BaCO3 (space group R3m) (+1.5% uniaxial strain along [0001]) was studied in DFT (r2SCAN), where its atomic volume equals 15.0 A^3/atom. Experimentally, unstrained BaCO3 (Pnma) has a volume of 15.22 Å³/atom (diffraction).
OsAl2 (space group I4/mmm) (-1% biaxial strain in the (110) plane) was studied in SevenNet-l3i5 (machine-learned potential), where its atomic volume equals 13.9 A^3/atom.
SnSi3 (space group R3m) was studied in GFN1-xTB (tight binding), where its atomic volume equals 24.1 A^3/atom.
α-scandium was studied in DFT (LDA), where its atomic volume equals 22.5 A^3/atom. In the lab, it shows a volume of 25.00 Å³/atom (diffraction).
B2 CuY was studied in DFT (r2SCAN), where its atomic volume equals 20.8 A^3/atom.
bcc tungsten was studied in DFT (LDA), where its atomic volume equals 15.4 A^3/atom. In the lab, W (Im-3m) shows a volume of 15.85 Å³/atom (diffraction).
zinc-blende InP (space group F-43m) (-2.4% uniaxial strain along [111]) was studied in Vashishta (force field), where its atomic volume equals 25.0 A^3/atom. When unstrained InP (F-43m) is measured, the volume is 25.03 Å³/atom (diffraction).
potassium fluoride (KF) (space group Fm-3m) was studied in DFT-PBEsol, where its atomic volume equals 18.5 A^3/atom. As measured, it has a volume of 19.11 Å³/atom (diffraction).
GaAlP2 (space group P3m1) was studied in DFT-PBE, where its atomic volume equals 20.9 A^3/atom.
c-boron phosphide ((111) biaxial strain, ε = -4.5%) was studied in GFN1-xTB (tight binding), where its atomic volume equals 11.1 A^3/atom. Experiment gives unstrained BP (F-43m) a volume of 11.77 Å³/atom (diffraction).
Within DFT-PBE, zinc-blende AlP (space group F-43m) is found to have an atomic volume of 20.9 A^3/atom.
graphite (carbon) (space group P6_3/mmc) (pressurized to 2 GPa) was studied in DFT (LDA), where its atomic volume equals 8.1 A^3/atom. As measured, C (P63/mmc) at ambient pressure has a volume of 8.82 Å³/atom (diffraction).